DFT results

According to DFT-r2SCAN, CsAgTe [P4/nmm, no. 129] has a V/N of 36.0 Å³ per atom.

According to r2SCAN+U, AgTiF6 [C2, no. 5] has a V/N of 14.3 Å³ per atom. In experiments on AgTiF6 (P-1), the volume is 14.10 Å³/atom (diffraction).

At the DFT-HSE06 level, BaCdO2 [Pnma, no. 62] shows a V/N of 16.9 Å³ per atom. Measurements on it find a volume of 16.86 Å³/atom (diffraction).

At the DFT-r2SCAN level, UHf4N5 [R-3m] shows a V/N of 12.2 Å³ per atom.

According to HSEsol, ZnTe [P42/mnm] has a V/N of 29.5 Å³ per atom. When ZnTe (F-43m) is measured, the volume is 28.22 Å³/atom (diffraction).

According to r2SCAN+rVV10, Mn2OsO3(OH)3 [P63cm, no. 185] has a V/N of 9.9 Å³ per atom.

According to r2SCAN+U, NaMn2Cl6 [C2/m, no. 12] has a V/N of 23.9 Å³ per atom.

At the DFT-PBEsol level, Ca2Hg2FeO5 [R-3m, no. 166] shows a V/N of 15.7 Å³ per atom.

According to DFT-r2SCAN, Na5NiO3Se [Pmc21] has a V/N of 16.7 Å³ per atom.

According to DFT-PBE, PrNi3Ge2 [P6/mmm, no. 191] has a V/N of 15.9 Å³ per atom.

According to r2SCAN+rVV10, Na2PdBr6 [C2/m, no. 12] has a V/N of 28.6 Å³ per atom.

At the r2SCAN+U level, CuMn2O4 [I41/amd] shows a V/N of 10.6 Å³ per atom. Measurements on CuMn2O4 (Fd-3m) find a volume of 10.25 Å³/atom (diffraction).

According to DFT-PBE, Ga5As3Te3 [P1, no. 1] has a V/N of 27.4 Å³ per atom.

According to DFT-PBEsol, Ra2AcSbO6 [I4/m] has a V/N of 17.0 Å³ per atom.

At the DFT-r2SCAN level, BaSrHf2O6 [Pmc21, no. 26] shows a V/N of 14.2 Å³ per atom.

At the DFT-r2SCAN level, SrScF5 [C2/c, no. 15] shows a V/N of 17.1 Å³ per atom.

According to DFT-r2SCAN, V2O5 [Fdd2, no. 43] has a V/N of 19.4 Å³ per atom. Measurements on V2O5 (Pmmn) find a volume of 12.65 Å³/atom (diffraction).

At the DFT-PBE level, GdCu2 [Imma, no. 74] shows a V/N of 18.4 Å³ per atom.

According to DFT-r2SCAN, Fe4Mo7N12 [P1] has a V/N of 10.1 Å³ per atom.

According to DFT-r2SCAN, Ba4Mo13O14N7 [P4/mmm, no. 123] (spin-restricted) has a V/N of 12.4 Å³ per atom.

According to r2SCAN+rVV10, BaI2·2H2O [C2/c, no. 15] has a V/N of 18.3 Å³ per atom.

According to DFT-r2SCAN, Pb2P2S6 [P21/c] has a V/N of 23.9 Å³ per atom.

According to HSEsol, Bi2InSe4I [C2/m] has a V/N of 28.9 Å³ per atom.

According to DFT-r2SCAN, TlAlF6 [Imma, no. 74] has a V/N of 18.4 Å³ per atom.